Formula  Space group  System  Theory  Result  expt.
In13N3  P3m1  -  r2SCAN+rVV10  formation energy 0.00 eV/atom  -
orthorhombic cadmium hydroxybromide (Cd(OH)Br)  Pnma, no. 62  -  r2SCAN  density 4.98 g/cc; ΔE vs. competing phases -14 meV/atom; crystal binding energy relative to isolated atoms 3.05 eV/atom  -
cubic ScHfIr₂  Fm3̄m, no. 225  -  r2SCAN  volume 17.1 Å^3/atom  -
rhombohedral Ag₂ZrBr₆  R3̄, no. 148  -  r2SCAN+D4  mh* along the lightest direction 2.22 m_e; largest principal effective mass of holes 9.88 m_e; energy separation between the highest and second-highest valence bands at the VBM k-point 0.24 eV; mean in-plane effective mass of holes mh* 2.22 m_e  -
hexagonal cesium fluoride (CsF)  P6₃/mmc, no. 194  -  HSE06  computed bandgap energy 7.26 eV  CsF (Fm-3m): band gap = 9.9 eV
tetragonal SrZnPF  P4/nmm, no. 129  -  HSE06  formation energy -2.03 eV/atom  -
rutile iridium dioxide  -  wavelength: 633, thickness: 200  PBEsol  smallest eigenvalue of the plasma frequency tensor 3.27 eV; Ep,mid/Ep,max of the three principal plasma energies 1; spectral reflectance at 633 nm 20 %; plasmonic quality factor −ε1/ε2 at 633 nm 0.00; L* colour parameter 48; a* 11  -
Cd3ZrSe2Cl6  P2  -  a calculation of effective masses (r2SCAN on HSE06+D3's structure, without spin-orbit coupling)  average effective mass of holes 0.94 m_e; conduction-band density of states effective mass 0.63 m_e; smallest principal value of the conduction-band effective mass tensor 0.26 m_e; largest principal value of the conduction-band effective mass tensor 43.11 m_e; energy separation to the next conduction band at the CBM 0.36 eV; m*_DOS,h 2.16 m_e  -
trigonal KZn₂ON  P3m1, no. 156  temperature: 300  Boltzmann equation in PET-MAD, on a structure that the potential relaxed and DFT didn't  average lattice thermal conductivity at room temperature from the Boltzmann transport equation with a machine-learned potential 6.78 W/mK; MLIP-BTE lattice thermal conductivity κL in the best-conducting direction at room temperature 8.15 W/mK; smallest eigenvalue of κ_lat (ML potential, phonon BTE, T = 300 K) 4.06 W/mK; ratio of maximum to minimum directional lattice thermal conductivity at room temperature from the Boltzmann transport equation with a machine learning interatomic potential 2.01; average lattice thermal conductivity without isotope scattering at room temperature from the Boltzmann transport equation with a machine-learned interatomic potential 6.98 W/mK; MLIP-predicted mean relative line width of the phonon modes at room temperature from the Peierls-Boltzmann equation 2.5 %  -
cubic OsPb₂H₆  Fm3̄m, no. 225  -  r2SCAN+rVV10  density 9.58 g/cc; ΔE vs. competing phases 116 meV/atom; crystal binding energy relative to isolated atoms 3.09 eV/atom  -
cubic La₃Au₃Sb₄  I4̄3d, no. 220  -  a learned potential, quasi-harmonic to first order, on a structure that the potential relaxed and DFT didn't  MLIP-predicted c-axis CTE at room temperature 11.5 ppm/°C  -
hexagonal barium oxychloride (Ba₄OCl₆)  P6₃mc, no. 186  -  r2SCAN+rVV10, for one domain at 0 K  unsigned longitudinal piezoelectric modulus d in the c direction 14.0 pC/N  -
orthorhombic Y₃Sn₂Ge₃  Cmcm, no. 63  -  r2SCAN+rVV10, from the Fermi surface  mean intraband plasma frequency 3.69 eV  -
rhombohedral Y₂CSe  R3̄m, no. 166  -  r2SCAN  density 5.52 g/cc; ΔE vs. competing phases -49 meV/atom; crystal binding energy relative to isolated atoms 6.01 eV/atom  -
Ba2HfSi2O8  P4bm  -  at 0 K, r2SCAN  largest clamped electro-optic coefficient 8.65 pm/V; maximum clamped electro-optic figure of merit n³r 46.9 pm/V; maximum clamped n³r/ε (ε along the applied field) 2.05 pm/V  -
cubic YAlAc₂O₆  Fm3̄m, no. 225  -  r2SCAN  electronic dielectric constant 4.40; lowest optical phonon frequency at Γ -192 cm^-1; highest Γ-point phonon frequency including LO–TO splitting 774 cm^-1  -
tetragonal BaIr₂As₂  I4/mmm, no. 139  -  PBEsol  logarithmically averaged phonon energy ħω_log 10.9 meV; London penetration depth λL in the clean limit 61 nm; superconducting coherence length in the clean limit 172 nm; relative width of the superconducting gap distribution on the Fermi surface 48 %; λ × mean-squared phonon energy 130 meV²  -
tetragonal RbNaMg₂F₆  P4mm, no. 99  -  r2SCAN  net magnetization 0.00 μ_B/atom  -
trigonal In₄Te₅  P3̄m1, no. 164  -  r2SCAN+rVV10  net magnetization 0.00 μ_B/atom  -
TbPO4  Cmcm  -  r2SCAN  density 5.76 g/cc; ΔE vs. competing phases 21 meV/atom  -
KZr2(AsO4)3  R-3c  -  HSE06  computed bandgap energy 6.29 eV  -
rhombohedral cobalt(III) oxyhydroxide (CoO(OH))  R3m, no. 160  -  r2SCAN  density 4.97 g/cc; crystal binding energy relative to isolated atoms 4.43 eV/atom  CoO(OH) (R-3m): density = 4.6 g/cm³
tetragonal K₂TeI₂Cl₄  I4/m, no. 87  -  r2SCAN+rVV10  formation energy -1.29 eV/atom  -
CaMgSi  P4/nmm  -  rev-vdW-DF2  formation energy -0.45 eV/atom  -